Simulation summary

Q: What does vdW-DF-C09 give for Ge2V2Te5 (space group P-3m1, No. 164) (P-3m1 chemical order, 29% hetero-pairs)?
A: The highest spin moment of any atom is 2.364 Bohr magnetons.

Q: What does PET-OMat-S (machine-learned potential) give for Cu3Mg2CdSb4 (space group P-42m)?
A: The heat of formation is 0.0 eV/atom.

Q: What does PBEsol give for K2ClBr (space group R-3m, No. 166)?
A: The unit-cell edge length a is 4.503 angstrom, the lattice constant c is 22.12 angstrom, the density ρ is 2.482 g cm⁻³, the average distance from each atom to its closest neighbor is 3.162 angstrom, the minimum first-shell distance around K is 3.136 angstrom and the longest K–neighbour distance in the first coordination sphere is 3.240 angstrom.

Q: What does PBE give for face-centered cubic elemental cadmium (pressure: 8 GPa)?
A: The calculated band gap is 0.0 eV.
Measurements on Cd (phase not stated) at ambient pressure find a band gap of 0 eV (metallic, no gap).

Q: What does HSE06@PBE give for LiSbSe2 (space group R-3m, No. 166)?
A: The calculated smallest valence-to-conduction band gap at the same k-point is 1.027 eV.

Q: What does vdW-DF-cx give for CsCl-type TiOs?
A: The electronic density of states near the Fermi level (within about 0.2 eV) is 0.191 states/eV per atom and the average Fermi velocity is 7.800 10⁵ m/s.

Task: estimate the LDA result for MgY2O4 (space group I4/mmm, No. 139) (remark: doubtful: it includes the strain energy of another functional's geometry).
Answer: heat of formation -3.5 eV/atom

Task: estimate the PET-OMat-S (machine-learned potential) result for Ti3Hf2C2N3 (space group R3m, No. 160).
Answer: B_0 251 GPa

Task: estimate the PBEsol result for Mg2Cd4BeSe7 (space group R3m, No. 160).
Answer: density ρ 4.838 g cm⁻³, average distance from each atom to its closest neighbor 2.520 angstrom, unit-cell edge length a 4.177 angstrom, lattice constant c 72.25 angstrom and ⟨d⟩ from the Be site to its 4 NNs 2.407 angstrom

Task: estimate the LDA result for NbMoS3Se (space group P3m1, No. 156).
Answer: electronic density of states near the Fermi level (within about 0.2 eV) 0.460 states/eV per atom

Task: estimate the PBEsol result for CoNi3Si8 (space group C2/m) (+0.5% uniaxial strain along [010]).
Answer: unit-cell edge length a 12.55 angstrom, cell length b 3.811 angstrom, lattice constant c 6.530 angstrom, density ρ 4.969 g cm⁻³, average distance from each atom to its closest neighbor 2.301 angstrom and minimum first-shell distance around Si 2.287 angstrom

Q: What does MACE-MPA-0 (machine-learned potential) give for NaTi2CAs (space group P4mm, No. 99) (-2.4% [100] uniaxial strain)?
A: The volume per atom is 20 A^3/atom.

Q: What does rVV10 give for AlB2N2As (space group Cm, No. 8)?
A: The lowest zone-center optical phonon frequency (negative if imaginary) is -76.93 cm^-1.

Q: What does r2SCAN give for W2SSe3 (space group Pmn21) (-0.75% biaxial strain in the (001) plane)?
A: The directionally averaged hole effective mass (harmonic mean) is 0.787 m0.

Task: estimate the LDA (VWN) result for CeAu4Si2 (space group Cmmm, No. 65) (remark: doubtful).
Answer: electronic density of states near the Fermi level (within about 0.2 eV) 1.184 states/eV per atom and spin polarisation near the Fermi level 65.28 %

Task: estimate the PBEsol result for CaLaFeTiO6 (space group F-43m) (remark: doubtful).
Answer: heat of formation -2.9 eV/atom

Q: What does PBEsol give for GeSi9 (space group I-4) (remark: doubtful)?
A: The average electronic part of the relative permittivity is 13.65 and the orientationally averaged refractive index in the long-wavelength limit is 3.695.

Q: What does PBEsol give for ε-tantalum(III) nitride (space group P-62m, No. 189) ([0001] axis strained by +1.6%, remaining dimensions unchanged)?
A: The average distance from each atom to its closest neighbor is 2.084 angstrom, the minimum first-shell distance around Ta is 2.040 angstrom and the longest Ta–neighbour distance in the first coordination sphere is 2.170 angstrom.

Task: estimate the PBE result for Li6SiCrO8 (space group Pm) (remark: doubtful).
Answer: volume per atom 11 A^3/atom

Q: What does PBE give for CaHfO2S (space group P4/mmm, No. 123) (pressure: 3 GPa)?
A: The calculated band gap is 2.2 eV.

Q: What does rev-vdW-DF2 give for HgSiNP (space group P-6m2, No. 187)?
A: The electronic density of states near the Fermi level (within about 0.2 eV) is 0.899 states/eV per atom.

Task: estimate the PET-MAD-S 1.6 (machine-learned potential) result for Ti2MoCN2 (space group P3m1, No. 156).
Answer: elastic stiffness coefficient c44 147.9 GPa, ν (Hill average) 0.296, polycrystalline P-wave velocity 8.224 km/s, polycrystalline shear wave velocity 4.424 km/s and Debye temperature derived from elastic moduli 684.5 K

Task: estimate the rev-vdW-DF2 result for Ta3SiGe4 (space group P-43m, No. 215).
Answer: heat of formation 0.9 eV/atom

Task: estimate the r2SCAN result for WRu3O8 (space group Cmmm, No. 65) (remark: doubtful: it includes the strain energy of another functional's geometry).
Answer: heat of formation -1.5 eV/atom

Q: What does PBEsol give for CaB2SnO6 (space group R-3, No. 148) (pressure: 12 GPa)?
A: The volume change is -8.049 %.

Task: estimate the PBE result for Zn3InGaO6 (space group R3m) (+3% uniaxial strain along [0001], other dimensions held).
Answer: E_strain 7.310 meV per atom and axial stress under uniaxial loading (tensile positive) 6.520 GPa

Q: What does PBE give for AlCu (space group C2/m)?
A: The electronic density of states near the Fermi level (within about 0.2 eV) is 0.306 states/eV per atom and the average Fermi velocity is 9.651 10⁵ m/s.

Task: estimate the PET-OMat-S (machine-learned potential) result for PdTe2 (palladium ditelluride) (space group Pa-3, No. 205).
Answer: volume per atom 25 A^3/atom
In the lab, PdTe2 (P-3m1) shows a volume of 23.90 Å³/atom (113 K, diffraction).

Task: estimate the PBE+D3(BJ) result for HfZr2TaTe8 (space group P2/m, No. 10).
Answer: heat of formation -0.7 eV/atom

Q: What does PBE give for GeWO5 (space group I4mm)?
A: The volume per atom is 17 A^3/atom.

Task: estimate the PBEsol result for LiAg3Ir2O6 (space group C2/m, No. 12).
Answer: electronic density of states near the Fermi level (within about 0.4 eV) 0.483 states/eV per atom, spin polarisation near the Fermi level -39.38 % and highest spin moment of any atom 0.616 Bohr magnetons

Task: estimate the PBEsol result for LiPd (space group P-6m2, No. 187) ((10-10) biaxial strain, ε_∥ = +3%, ε_⊥ = 0).
Answer: average distance from each atom to its closest neighbor 2.662 angstrom, minimum first-shell distance around Pd 2.662 angstrom and longest Pd–neighbour distance in the first coordination sphere 2.824 angstrom